DFT results

KSn₃As₃ in Pnma / the study of doping limits (r²SCAN+rVV10, against HSE06's band edges) / CBM energy minus n-type Fermi-level pinning energy: -0.14 eV / p-type pinning level E_pin − E_VBM: -0.53 eV
Ga₄SnSb₂Te in I-42m / G0W0 with spin-orbit coupling / theoretical E_gap: 0.41 eV
Li₂CuCoO₄ in P2/m / r2SCAN / magnetic moment: 0.00 μ_B/atom
HfTiN₂ in C2/m / r2SCAN / theoretical E_gap: 0.00 eV
NbAu in Cmme, (001) surface / r2SCAN / work function: 4.28 eV
CuCd₂GaS₄ in I-42m / r2SCAN / rigidity modulus: 24 GPa / Young modulus: 65 GPa
Ca₄N₂S in I4₁/amd / HSE06 / theoretical smallest direct gap: 2.12 eV
Ga4SnAs2S in I-42m / HSE06 / theoretical smallest direct gap: 1.10 eV / theoretical E_gap with SO coupling: 1.04 eV
TiSn₂O₆ in P4₂/mnm / HSE06 with spin-orbit coupling where it matters, at 300 K / HSE06 electron DOS mass: 1.05 m_e
LaMg2Ni in Cmcm / r2SCAN / ΔE for the lowest-energy site swap of two unlike atoms: 1.23 eV
Sr16MnCr7Sb8O48 in I4/m / r²SCAN+U (remark: the magnetic order is undecided) / magnetic moment: 0.01 μ_B/atom
Li₄Ni₃Ti₃Sb₂O₁₆ in Cm / r²SCAN+U / crystallographic density D_x: 4.83 g/cm^3 / decomposition energy (negative if stable): 24 meV per atom
CdAlSbS (0 1 0) surface in Pna2₁ / r2SCAN / ionisation energy: 5.38 eV
CdIn₂SnO₆ in R3 / r2SCAN / magnetic moment: 0.00 μ_B/atom
W₃B₂ in P4/mbm / LDA / ΔH_f: -0.31 eV per atom
Tl₅CeS₄ in C2/m / r2SCAN / rigidity modulus: 11 GPa / Young modulus: 28 GPa
MgTi₂Si₂ in P4/mbm / r2SCAN / ΔH_f: -0.50 eV per atom
Gd2S3-type Sc₂O₃ / the study of doping limits (r²SCAN, against HSE06's band edges) / CBM energy minus n-type Fermi-level pinning energy: -0.78 eV / p-type pinning level E_pin − E_VBM: 1.04 eV
Ba4Ta2O9 in P321 / the study of doping limits (r²SCAN, against HSE06's band edges) / p-type pinning level E_pin − E_VBM: 1.25 eV
beta-GeSe2 in P21/c / r²SCAN+rVV10 (remark: no self-trapped carrier was found) / E_ST(h⁺): 0.00 eV
PuAl₂Ge in P4/mmm / r2SCAN / compression modulus: 82 GPa
Ag₂GeTe₂Se in Cmc2₁ / HSE06 / theoretical E_gap: 0.59 eV
Ga₄SnS₄ (1 1 0) surface in Pa-3 / r2SCAN / surface energy γ: 0.70 J m-2
PbCu2O2 in C2/c / an optimally tuned hybrid with spin-orbit coupling / theoretical E_gap: 1.70 eV [measured: band gap = 1.7 eV (powder, optical measurement)]